First-principles data

Calculations on CoNi2Pt2 (C2) with r²SCAN yield a total magnetic moment per atom of 0.9 μB/atom.
Calculations on a sheet of VSn3SSe7 (Pm) (2 layers) with r2SCAN+D3(BJ) yield a total magnetic moment per atom of 0.1 μB/atom.
With GAM, we obtain for the (0 1 0) diiron carbide surface (Pbcm) (9.7-Å-thick slab) a total magnetic moment per atom of 1.3 μB/atom.
With r2SCAN+rVV10, we obtain for the (0 0 1) A15 iron surface (Pm3̄n) (11.6-Å-thick slab) a total magnetic moment per atom of 2.7 μB/atom.
As measured, Fe0.25Co0.25Ni0.25Pd0.25 (alloy, Fm-3m) has a saturation moment per atom of 1.478 μB (magnetization isotherm at 50 K). Calculations on NiPdFeCo (P2/m) with HSE06 yield a total magnetic moment per atom of 1.6 μB/atom.
With HSE06, we obtain for the (0 0 1) CuMn₂As₂O₈ surface (P1̄) (6.2-Å-thick slab) a total magnetic moment per atom of 0.8 μB/atom.
Calculations on Sr3HfRu2O9 (P-3m1) with HSE06 yield a total magnetic moment per atom of 0.3 μB/atom.
Calculations on the (0 0 1) CrHf₂N₃ surface (I4/mmm) (13.1-Å-thick slab) with MS-B86bl yield a total magnetic moment per atom of 0.5 μB/atom.
With r²SCAN, we obtain for Ni₅Co₂Fe (Cmmm) a total magnetic moment per atom of 1.3 μB/atom.
Calculations on Cd₂AgCe (Fm3̄m) with r²SCAN yield a total magnetic moment per atom of 0.2 μB/atom.
With HISS, we obtain for the (1 0 0) FeHf₄ surface (I4/m) (3.8-Å-thick slab) a total magnetic moment per atom of 0.3 μB/atom.
Calculations on Fe₃V (Fmmm) with optB88-vdW (remark: doubtful) yield a total magnetic moment per atom of 1.3 μB/atom.
Calculations on the (1 1 0) Co₂MnTa surface (Fm3̄m) (4.2-Å-thick slab) with PBEsol yield a total magnetic moment per atom of 1.0 μB/atom.
With r²SCAN, we obtain for the (0001) NiLi₂O₂ surface (P3̄m1) (14.8-Å-thick slab) a total magnetic moment per atom of 0.4 μB/atom.
With HSE06, we obtain for the (0 0 1) NiIrMo₂Ge₂ surface (P4̄m2) (6.3-Å-thick slab) a total magnetic moment per atom of 0.5 μB/atom.
Calculations on Cs2FeF4 (I4/mmm) with r²SCAN yield a total magnetic moment per atom of 0.6 μB/atom.